DFT results

Crystal & Space group & Theory & Mean atomic volume [Å3/atom] & lab value \\
\hline
CaAgVO4 & Pnma, No. 62 & r2SCAN meta-GGA & 13.8 & volume = 13.83 Å³/atom (diffraction) \\